r2SCAN gives rhombohedral Cs2Ge2O3 [R-3m] a cell volume per atom of 23.8 Å3/atom.
r2SCAN gives tetragonal K2BeSiO4 [I-4] a cell volume per atom of 12.5 Å3/atom.
r2SCAN gives orthorhombic ThMn2SiC [Cmcm] a cell volume per atom of 15.7 Å3/atom.
r2SCAN gives BaPd2Cd4 [P42/mnm] a cell volume per atom of 22.7 Å3/atom.
r2SCAN gives rhombohedral ZnBe2N2 [R-3m] a cell volume per atom of 8.9 Å3/atom.
r2SCAN predicts that TbNiAl [P-62m] has a cell volume per atom of 18.0 Å3/atom. In experiments on it, the volume is 18.21 Å³/atom (diffraction).
r2SCAN predicts that hexagonal HfTiSn [P6_3/mmc] has a cell volume per atom of 20.1 Å3/atom.
r2SCAN+rVV10 predicts that rhombohedral CaLaN2H [R3m] has a cell volume per atom of 14.1 Å3/atom.
r2SCAN predicts that YSiB3O8 [P212121] has a cell volume per atom of 9.5 Å3/atom.
r2SCAN predicts that Mn3BN [Cmcm] has a cell volume per atom of 9.8 Å3/atom.
r2SCAN gives Ba4Pb3O10 [Cmce] a cell volume per atom of 16.6 Å3/atom.
r2SCAN predicts that fluorite-type niobium dihydride has a cell volume per atom of 7.8 Å3/atom. Experiment gives it a volume of 7.92 Å³/atom (diffraction).
r2SCAN gives orthorhombic Rb2WO4 (rubidium tungstate) [Fddd] a cell volume per atom of 21.9 Å3/atom. When Rb2WO4 (C2/m) is measured, the volume is 20.38 Å³/atom (diffraction).
r2SCAN gives tetragonal BaCaNi4P4 [P4/mmm] a cell volume per atom of 16.3 Å3/atom.
r2SCAN+rVV10 gives monoclinic B2O3 (boron oxide) [C2] a cell volume per atom of 13.6 Å3/atom. Experimentally, B2O3 (P3121) has a volume of 9.05 Å³/atom (diffraction).
r2SCAN gives tetragonal Sr7Tl6Br2 [I4/mmm] a cell volume per atom of 33.0 Å3/atom.
r2SCAN+rVV10 gives monoclinic NiBi6Cl [C2/m] a cell volume per atom of 31.0 Å3/atom.
rev-vdW-DF2 gives trigonal MgZn(OH)4 [P-3m1] a cell volume per atom of 8.2 Å3/atom.
r2SCAN predicts that monoclinic Ca4Tl3Ge4 [C2/m] has a cell volume per atom of 25.4 Å3/atom.
rev-vdW-DF2 gives orthorhombic SrCu2O3 [Cmmm] a cell volume per atom of 13.3 Å3/atom.
PBEsol predicts that cubic CaTl2Bi [Fm-3m] has a cell volume per atom of 29.2 Å3/atom.
r2SCAN+rVV10 gives orthorhombic RbAg2TaSe4 [Ama2] a cell volume per atom of 29.7 Å3/atom.
r2SCAN predicts that hexagonal SrAuH [P-6m2] has a cell volume per atom of 22.2 Å3/atom.
HSE06+D3 predicts that tetragonal Pb2InBr5 [I4/mcm] has a cell volume per atom of 30.6 Å3/atom.